Computed values

Formula; Space group; System; Functional; Remark; Result; measured
tetragonal MnFe5Ga4; P4/mmm; -; GGA-PBEsol; -; "mean density of states in a window of roughly ±0.2 eV centred on EF 1.160 states/eV per atom; spin polarization near the Fermi level -21.30 %; maximum site-projected spin moment 2.002 Bohr magnetons"; -
tetragonal Pd4Ni4Si3Ge; I4mm; -; PET-OMat-S (machine-learned potential); without LO-TO splitting; ω_max(Γ) 408 cm-1; -
hexagonal Mg2RhAl; P6_3/mmc; -; OFR2; -; theoretical bandgap 0.00 eV; -
tetragonal Nb4CrMoB4; P4/m; in the unit cell of Nb4CrCuB4; r2SCAN meta-GGA; -; "mean density of states in a window of roughly ±0.2 eV centred on EF 0.317 states/eV per atom; Voigt–Reuss–Hill shear modulus 214.7 GPa; polycrystalline Young's modulus (Hill) 523.0 GPa; elastic stiffness constant C11 623.4 GPa; elastic stiffness constant C12 145.7 GPa; elastic stiffness constant C13 179.5 GPa"; -
tetragonal calcium tungstate; I4_1/a; -; HSE06 hybrid DFT; -; "theoretical minimum direct energy gap 5.639 eV; median photon energy hν for optical transitions 10.13 eV"; -
tetragonal TiNi6Pb; P4/mmm; -; r2SCAN meta-GGA; -; "ρ_calc 10.20 g/cm3; mean distance to the closest neighbouring atom 2.529 Å; lattice parameter a 3.674 Å; cell parameter along the c axis 7.324 Å; mean bond length between the Pb site and its 12 nearest neighbours 2.655 Å"; -
alpha-titanium; -; (11-20)-plane biaxial strain: -0.5%; r2SCAN meta-GGA; -; volume 17.2 A^3/atom; unstrained Ti (P63/mmc): volume = 17.66 Å³/atom (diffraction)
Hf2ZrTiO8; P-42m; +1% biaxial strain in the (001) plane, other dimensions held; r²SCANh; -; theoretical minimum direct energy gap 4.805 eV; -
tetragonal TaV5Rh2; P-4m2; (001)-plane biaxial strain: -1%; PBEsol+SOC; doubtful: the average over energy may be far from the value at the Fermi level itself, and can even change the other way; mean density of states in a window of roughly ±0.2 eV centred on EF 0.846 states/eV per atom; -
Ti2Co6B; Fm-3m; -; MACE-MPA-0 (machine-learned potential); -; volume 11.1 A^3/atom; -
cubic V4N; Pm-3m; (110)-plane biaxial strain: +1%; HSE06 hybrid DFT; -; theoretical bandgap 0.00 eV; -
trigonal HfSn2S2Se4; P3m1; -; vdW-DF2; -; volume 28.0 A^3/atom; -
Pb3CdSe4; Amm2; at 4 GPa; rev-vdW-DF2; -; volume 25.3 A^3/atom; -
tetragonal Ca2Ni2O5; P4/mmm; (110)-plane biaxial strain: +1.2%; r2SCAN meta-GGA; -; volume 11.2 A^3/atom; -
cubic RbFeCl3; Pm-3m; ε_[001] = +0.75%, uniaxial; PBEsol+DMFT; -; theoretical bandgap 3.78 eV; -
MoMg6; Fm-3m; -; GGA-PBEsol; -; "VRH Poisson's ratio 0.303; isotropic aggregate VP 5.640 km/s; S-wave velocity of the polycrystalline material 3.000 km/s; Debye temperature ΘD from the average sound velocity 357.6 K"; -